DFT results

RhAuS2 in No. 166 by r2SCAN+D3(BJ)-ATM+SOC => atomic volume 18.7 Å^3/atom
Mg2Cd3S5 in R3m, at 1 GPa by r²SCAN => atomic volume 23.9 Å^3/atom
Be4TeSe3 in No. 38 by r2SCAN+D3(BJ) => atomic volume 19.0 Å^3/atom
MgBe2ZnS4 in P-42m, +1% biaxial strain in the (001) plane by SOGGA => atomic volume 17.3 Å^3/atom
VFeIrPt in Pmmm by r2SCAN-L (remark: doubtful) => atomic volume 13.8 Å^3/atom
In6P4SbAs in No. 8 by GFN1-xTB (tight binding) => atomic volume 27.9 Å^3/atom
Ga3InP3Sb in No. 156 by PET-OMat-S (machine-learned potential) => atomic volume 24.4 Å^3/atom
GeSi5C5Sn in No. 156 by TM => atomic volume 12.4 Å^3/atom
antiperovskite CuMn3N by HSE06 (remark: not the ground state) => atomic volume 12.8 Å^3/atom
CuAlS2 in P63/mmc by MACE-MPA-0+D3(BJ) (machine-learned potential) => atomic volume 18.0 Å^3/atom [lab value: CuAlS2 (I-42d): volume = 18.38 Å³/atom (diffraction)]
WLuO4 in No. 13 by r2SCAN+SOC => atomic volume 11.8 Å^3/atom
AgRh2Zr in No. 123 by PBEsol => atomic volume 15.6 Å^3/atom
NiFe2Mn2 in No. 107, -0.5% strain applied along the [001] axis by MEAM (force field) => atomic volume 11.9 Å^3/atom
Mg2Sc2MoWO8 in C2/m, at 10 GPa by r²SCAN (remark: not the ground state) => atomic volume 11.0 Å^3/atom
Zn7Al in Fm-3m by r²SCAN => atomic volume 14.6 Å^3/atom
OsMn2Si in No. 47 by r²SCAN (remark: doubtful) => atomic volume 12.4 Å^3/atom
SiTe2 in No. 15 by LDA => atomic volume 32.6 Å^3/atom
MnPtCu2 in I4/mmm, +1.5% uniaxial strain along [110] by PET-OMat-S (machine-learned potential) => atomic volume 13.5 Å^3/atom
KAs4O6Cl in No. 191 by r²SCAN => atomic volume 17.8 Å^3/atom [lab value: volume = 17.68 Å³/atom (diffraction)]
In4NAs3 in No. 38, -0.75% (001) biaxial strain by r²SCAN => atomic volume 24.7 Å^3/atom
In2K in No. 74 by r2SCAN+SOC => atomic volume 31.8 Å^3/atom
HfGeS in P4/nmm by r2SCAN+rVV10 => atomic volume 17.2 Å^3/atom [lab value: volume = 17.25 Å³/atom (diffraction)]
Ga2S2Se in I41md by PET-OMat-S (machine-learned potential) => atomic volume 25.9 Å^3/atom
Ga3Al3Co2Ti4 in No. 139 by SOGGA (remark: doubtful) => atomic volume 14.0 Å^3/atom
AlGaZnS2O2 in No. 5, -1% (001) biaxial strain by HSE06 => atomic volume 16.4 Å^3/atom
Zn5Hg3S5Se3 in No. 156 by PET-OMAD-S (machine-learned potential) => atomic volume 22.5 Å^3/atom
GaO in No. 216 by WC => atomic volume 14.0 Å^3/atom
NaNCO in R3m by LDA => atomic volume 12.9 Å^3/atom [lab value: volume = 13.93 Å³/atom (diffraction)]
Sn2Ag2La in No. 139 by LDA => atomic volume 23.1 Å^3/atom
IrRbS2 in No. 166 by r²SCAN => atomic volume 24.9 Å^3/atom
AgCuMgSiSe4 in No. 82 by PBEsol+D3(BJ)-ATM => atomic volume 22.3 Å^3/atom
RuMo3CN3 in No. 6 by PBEsol => atomic volume 10.0 Å^3/atom